DFT results

Task: estimate the HSE06+D3 result for F (Fmmm) (under an applied pressure of 6 GPa).
Answer: computed bandgap energy 5.27 eV

Task: estimate the GGA-PBEsol result for Ir7 Pd2 (P-62m).
Answer: computed bandgap energy 0.00 eV

Q: What does PBEsol+SOC give for B2 Co1 Ni1 (Pmc2_1)?
A: The computed bandgap energy is 0.00 eV.

Task: estimate the PBEsol+DMFT result for MnCo2Ga3 (P4/mmm) (at 12 GPa).
Answer: computed bandgap energy 0.00 eV

Q: What does HSE06 give for Sr2MoCdO6 (Fm-3m) (on the lattice of Sr2UCdO6)?
A: The computed bandgap energy is 3.55 eV.

In the lab, Na4MgSi2Se6 (C2) shows a band gap of 2.85 eV (monoclinic).
Q: What does B1WC give for Na4MgSi2Se6 (C2)?
A: The computed bandgap energy is 3.78 eV.

Experimentally, Mn1 Te1 (P63/mmc) has a band gap of 1.3 eV (approximate).
Q: What does r²SCAN give for Mn1 Te1 (I-4m2)?
A: The computed bandgap energy is 2.04 eV.

Q: What does PBEsol+D3(BJ) give for C6H6N2O2Te (P-1)?
A: The computed bandgap energy is 2.17 eV.

Task: estimate the GGA-PBEsol result for Cs2NaFeF6 (Fm-3m) (remark: doubtful: two programs disagree under PBEsol).
Answer: computed bandgap energy 1.58 eV

Q: What does DD-r2SCANH give for C22H24S2 (P-1)?
A: The computed bandgap energy is 4.83 eV.

Task: estimate the GGA-PBEsol result for Hf2FePtSb2 (I-42d) (-1.2% biaxial strain in the (001) plane).
Answer: computed bandgap energy 1.16 eV

Task: estimate the r²SCAN result for C2 Fe3 Ga1 (P6_3/mmc).
Answer: computed bandgap energy 0.00 eV

Task: estimate the HSE06 result for Ir3 Ru3 V2 (R-3m) (strained +3.6% in shear between [0001] and [11-20]).
Answer: computed bandgap energy 0.00 eV

When CaMoO4 (I41/a) is measured, the band gap is 4.76 eV (single crystal, optical absorption edge).
Q: What does HSE06 give for CaMoO4 (P4/nbm)?
A: The computed bandgap energy is 4.36 eV.

Task: estimate the mBEEF result for GdGaO3 (Pm-3m).
Answer: computed bandgap energy 2.29 eV

Task: estimate the WC result for Ba1 Bi1 Br1 Ca1 (R-3m) (uniaxial strain ∥ [1-100]: -1.5%).
Answer: computed bandgap energy 1.86 eV

Task: estimate the r2SCAN+rVV10 result for Mo1 S4 Se2 V2 (P3m1).
Answer: computed bandgap energy 0.00 eV

Task: estimate the PBE0 result for Cd1 Pb1 Se4 Zn1 (I-4).
Answer: computed bandgap energy 1.69 eV

Q: What does HSE06 give for Al3 In4 N6 Sb1 (R3m)?
A: The computed bandgap energy is 0.00 eV.

Q: What does TASK give for KCO2H (Cmcm)?
A: The computed bandgap energy is 5.62 eV.

Q: What does GW (G0W0 from r2SCAN) give for C2H6Zn (P2_1/c) (under an applied pressure of 6 GPa)?
A: The computed bandgap energy is 5.81 eV.

Q: What does vdW-DF-cx give for In2Sn (Fm-3m) (on the lattice of In2Ge)?
A: The computed bandgap energy is 0.00 eV.

Task: estimate the HSE06 result for Mn1 Se4 Ta2 (C2/m) (up-up-down magnetic order).
Answer: computed bandgap energy 0.00 eV

Q: What does r²SCAN give for Al4 Co1 Cu2 (C2/m) ((001) biaxial strain, ε_∥ = +3%, ε_⊥ = 0)?
A: The computed bandgap energy is 0.00 eV.

Q: What does revM11 give for Al4 Ga1 In1 P2 Sb4 (Cm) (fixed InGaAl4Sb4As2 cell)?
A: The computed bandgap energy is 5.31 eV.

Q: What does HSE06@PBE give for KNaTa2O6 (Amm2) (+1.5% biaxial strain in the (001) plane)?
A: The computed bandgap energy is 3.92 eV.

Task: estimate the r2SCAN+SOC result for HfTi3N2 (P4mm) (+2.25% uniaxial strain along [001], other dimensions held).
Answer: computed bandgap energy 0.00 eV

Task: estimate the HSE03 result for Ba2Ag4InSi3 (P-4m2).
Answer: computed bandgap energy 0.00 eV

Task: estimate the HSE06 result for Ga6AsSb5 (R3).
Answer: computed bandgap energy 0.48 eV

Task: estimate the LDA result for Ca1 Se3 Sn2 (Immm).
Answer: computed bandgap energy 0.47 eV

Task: estimate the LDA result for GaCl3 (P-1) (at 2 GPa) (remark: doubtful).
Answer: computed bandgap energy 2.75 eV

Task: estimate the HSE06 result for K2 Pd1 (P6/mmm).
Answer: computed bandgap energy 0.00 eV